Q: What does MS-PBEl give for Ti4GaSiC2 in P-6m2 (on the lattice of Ti4CdSiC2)?
A: The theoretical bandgap energy is 0.00 eV.

Task: estimate the DFT (r2SCAN) result for Sn4CuAuPd4 in Pm (+1.2% strain applied along the [010] axis).
Answer: theoretical bandgap energy 0.00 eV

Task: estimate the hybrid DFT (HSE06) result for Ni5Co6Ir in Cmmm (ε = +4.5% along [001], all other strain components zero).
Answer: theoretical bandgap energy 0.00 eV

Task: estimate the DFT (PBEsol) result for C15 Pt2Ca in Fd-3m.
Answer: theoretical bandgap energy 0.00 eV

Q: What does rev-vdW-DF2 give for NiInNa2F8 in P2/m (fixed Ag2InNiF8 cell)?
A: The theoretical bandgap energy is 0.61 eV.

Q: What does vdW-DF2 give for C26H10N4Te4 in P-1?
A: The theoretical bandgap energy is 0.00 eV.

Q: What does DFT (r2SCAN) give for Al2NP in R3m (P = 4 GPa)?
A: The theoretical bandgap energy is 0.00 eV.

Q: What does DFT (LDA) give for Sn2CdNa6 in C2/m (P = 4 GPa)?
A: The theoretical bandgap energy is 0.00 eV.

Task: estimate the hybrid DFT (HSE06) result for AgRaSF in P4/nmm (-1.5% strain applied along the [001] axis).
Answer: theoretical bandgap energy 2.30 eV

Task: estimate the hybrid DFT (HSE06) result for MoW2NbS8 in P3m1 (ε = +2.4% along [1-100], all other strain components zero).
Answer: theoretical bandgap energy 0.00 eV

Q: What does HISS+SOC give for Sr3As2O4Te2 in R-3m?
A: The theoretical bandgap energy is 2.15 eV.

Q: What does revPBE0 give for GaHg2AgTe4 in I-42m (under biaxial strain of -1.5% in the (001) plane)?
A: The theoretical bandgap energy is 1.16 eV.

Task: estimate the DFT (PBEsol) result for B3Al5As3Sb5 in R3m.
Answer: theoretical bandgap energy 0.00 eV

Q: What does r2SCAN0 give for SnAg2SSe2 in Cmc21 (remark: doubtful)?
A: The theoretical bandgap energy is 1.67 eV.

Task: estimate the HSEsol result for columbite-type tin(IV) oxide.
Answer: theoretical bandgap energy 3.08 eV
In experiments on SnO2 (Pbcn), the band gap is 3.74 eV (film, optical transmission).

Q: What does DD-RSH-CAM give for BrI in Cmcm (input geometry: Cmc2_1, No. 36)?
A: The theoretical bandgap energy is 1.82 eV.

Task: estimate the HSE12s result for Cd3MgO4 in Pmmm (under biaxial strain of +3% in the (001) plane).
Answer: theoretical bandgap energy 1.49 eV

Task: estimate the HSE06+D3 result for C2H6Hg in P21/c (sheared by +3.38% between the [001] and [010] axes).
Answer: theoretical bandgap energy 5.23 eV

Task: estimate the DFT (PBEsol) result for LaAgW2O8 in I-4.
Answer: theoretical bandgap energy 2.75 eV

Task: estimate the MS-B86bl result for EuPd2Si2 in P4/nmm.
Answer: theoretical bandgap energy 0.00 eV

Q: What does evGW0@r2SCAN give for Mg4ZnS5 in R3m (+1.5% uniaxial strain along [11-20])?
A: The theoretical bandgap energy is 4.61 eV.

Task: estimate the DFT (r2SCAN) result for Hf4Zr2GaBi2 in Amm2.
Answer: theoretical bandgap energy 0.00 eV

Q: What does DFT (PBEsol) give for strontium trisulfide (SrS3) in Aea2 (under biaxial strain of -2.4% in the (001) plane)?
A: The theoretical bandgap energy is 0.90 eV.

Q: What does HSE06+D3(BJ) give for PtTiZr2Se8 in P2/m (P = 4 GPa)?
A: The theoretical bandgap energy is 0.00 eV.